1. orthorhombic Cd2TiO4 [Pbam], lattice fixed to that of Cd2SnO4: GGA-PBE calculated bandgap energy 1.42 eV
2. ZrN [Fm-3m], at 9 GPa: GGA-PBE calculated bandgap energy 0.00 eV [lab value: ZrN (Fm-3m) at ambient pressure: band gap 0 eV (a metal, no gap)]
3. triclinic In3As2Sb [P1], +2.25% biaxial strain parallel to (010): LDA calculated bandgap energy 0.00 eV
4. reidite (ZrSiO4) [I41/a]: HSE06 calculated bandgap energy 6.09 eV [lab value: ZrSiO4 (body-centred tetragonal, I41/amd): band gap 6.5 eV (approximate experimental value)]
5. trigonal Cd4Pb2S3Se3 [P3m1]: PBEsol+U calculated bandgap energy 1.17 eV
6. cubic CoAg2 [Fm-3m]: r²SCAN calculated bandgap energy 0.00 eV
7. Cd6SeSTe4 [P3]: PBE0@PBE calculated bandgap energy 1.82 eV
8. orthorhombic VHfSi2 [Pmmm]: GGA-PBEsol calculated bandgap energy 0.00 eV
9. cubic Cr3Ge [Pm-3n], -2% biaxial strain parallel to (001): GGA-PBEsol calculated bandgap energy 0.00 eV [lab value: unstrained Cr3Ge (A15, Pm-3n): band gap 0 eV (a metal, no gap)]
10. hexagonal ScTlS2 [P63/mmc]: GGA-PBEsol calculated bandgap energy 0.76 eV [lab value: band gap 1.51 eV (optical)]
11. monoclinic Ga4Se3Te3 [P2/m]: r2SCAN+D3(BJ) calculated bandgap energy 0.00 eV
12. pyrite-type MgTe2 [Pa-3], -1.5% biaxial strain in the (111) plane: HSE06@PBE calculated bandgap energy 1.71 eV